DFT results

Task: estimate the DFT-LDA result for orthorhombic Au2Mo in Immm.
Answer: near-Fermi-level density of states (DOS, window half-width ≈ 0.2 eV) 1.261 states/eV per atom and mean carrier speed at the Fermi energy 2.687 10⁵ m/s

Q: What does r2SCAN meta-GGA give for trigonal In2Pd4Zr3 in P-3m1 (at 3 GPa)?
A: The unit-cell edge length a is 4.619 angstrom, the lattice parameter c is 8.751 angstrom, the density is 9.540 g/cm³, the mean nearest-neighbour distance is 2.743 angstrom, the shortest center-to-vertex distance in the Zr coordination polyhedron is 2.754 angstrom and the longest Zr–neighbour distance in the first coordination sphere is 3.406 angstrom.

Task: estimate the DFT (PBEsol) result for monoclinic Al7InP2As6 in Pm.
Answer: V/N 22.9 Å^3/atom

Task: estimate the PET-OMat-S (machine-learned potential) result for monoclinic Sb2InSe4Cl in C2/m (remark: doubtful: it relaxed to a cell whose proportions differ from the given one's by over 8%).
Answer: V/N 28.3 Å^3/atom

Task: estimate the MGGAC result for cubic SnFeNbLi in F-43m.
Answer: hole effective mass (harmonic mean over directions) 0.819 m_e

Q: What does MACE-MPA-0+D3(BJ) (machine-learned potential) give for CuSiBiS in R3m?
A: The formation energy is -0.05 eV per atom.

Q: What does mTASK give for O1-NiO2 in P-3m1?
A: The hole effective mass (harmonic mean over directions) is 3.075 m_e.

Q: What does r2SCAN meta-GGA give for rhombohedral Ga4BP5 in R3m (at 6 GPa)?
A: The hole effective mass (harmonic mean over directions) is 0.243 m_e.

Task: estimate the r2SCAN meta-GGA result for Mg2ZrRu4Ge in P4/mmm.
Answer: density 8.548 g/cm³, mean nearest-neighbour distance 2.661 angstrom, unit-cell edge length a 4.381 angstrom, lattice parameter c 6.242 angstrom and ⟨dNN⟩ (Ru site, 14-fold coordination) 2.869 angstrom

Q: What does optB88-vdW give for tetragonal NiBa2N2 in I4/mmm (remark: doubtful: it includes the strain energy of another functional's geometry)?
A: The formation energy is -0.66 eV per atom.

Task: estimate the r2SCAN meta-GGA result for Ga7As6Sb in R3m (+1% biaxial strain in the (0001) plane).
Answer: unit-cell edge length a 4.097 angstrom, lattice parameter c 69.27 angstrom, density 5.242 g/cm³, mean nearest-neighbour distance 2.467 angstrom, shortest center-to-vertex distance in the As coordination polyhedron 2.446 angstrom and longest As–neighbour distance in the first coordination sphere 2.493 angstrom

Q: What does DFT (PBEsol) give for orthorhombic MoNb2WAs4 in Pmm2?
A: The formation energy is -0.43 eV per atom.

Q: What does DFT (PBEsol) give for hexagonal SnPt2Y in P6_3/mmc (+1.5% uniaxial strain along [1-100])?
A: The near-Fermi-level density of states (DOS, window half-width ≈ 0.2 eV) is 0.450 states/eV per atom, the energy relative to the unstrained structure is 2.055 meV per atom and the tension-positive uniaxial stress is 2.185 GPa.

Task: estimate the DFT (PBEsol) result for cubic GaGdO3 in Pm-3m.
Answer: reflectance at 589 nm 21.62 %, optical constant n at 589 nm 2.701, extinction coefficient k at 589 nm 0.297, optical constant n at 193 nm 2.563 and extinction coefficient k at 193 nm 1.294

Q: What does r2SCAN+rVV10+SOC give for tetragonal In2CaSb in P4/mmm (at 4.5 GPa)?
A: The V/N is 24.2 Å^3/atom.

Q: What does DFT-LDA give for rhombohedral VS2H in R3m?
A: The stiffness matrix element C13 is 15.73 GPa, the stiffness matrix element C33 is 42.48 GPa, the stiffness matrix element C44 is 19.69 GPa and the Poisson's ratio (Voigt–Reuss–Hill average) is 0.217.

Q: What does DFT (PBEsol) give for rhombohedral RuCo in R-3m (at 9 GPa)?
A: The V/N is 11.5 Å^3/atom.

Task: estimate the DFT-LDA result for rhombohedral Co4MnTe6 in R-3 (remark: not the ground state).
Answer: magnetic moment per atom 0.33 μB per atom

Task: estimate the r2SCAN meta-GGA result for tetragonal AgSe in I4/m (+2.4% uniaxial strain along [001]).
Answer: unit-cell edge length a 8.651 angstrom, lattice parameter c 5.355 angstrom, density 6.194 g/cm³, mean nearest-neighbour distance 2.543 angstrom, shortest center-to-vertex distance in the Ag coordination polyhedron 2.543 angstrom and longest Ag–neighbour distance in the first coordination sphere 2.719 angstrom

Task: estimate the r2SCAN+SOC result for CaIrO3 in P6322 (+1% biaxial strain in the (0001) plane).
Answer: V/N 13.8 Å^3/atom
Experiment gives unstrained CaIrO3 (Cmcm) a volume of 11.34 Å³/atom (diffraction).

Task: estimate the r2SCAN meta-GGA result for monoclinic Au2AgK2FrAs2 in C2/m.
Answer: V/N 29.5 Å^3/atom

Q: What does RPA@PBEsol give for Heusler Co2MnSi (remark: doubtful: it includes the strain energy of another functional's geometry)?
A: The formation energy is -0.38 eV per atom.
Experiment gives it a formation enthalpy of -169.6 kJ/mol (powder, 298 K, high-temperature direct synthesis calorimetry).

Task: estimate the PBEsol+DMFT result for RuCu2O5 in I4mm (-2.4% biaxial strain in the (001) plane, other dimensions held).
Answer: largest paramagnetic-state d-shell local moment at long times 0.818 μB and instantaneous d-shell moment (maximum over sites) 1.507 μB

Q: What does PET-MAD-S 1.6 (machine-learned potential) give for Na2TlInCl4 in Imma?
A: The bulk modulus B is 23 GPa.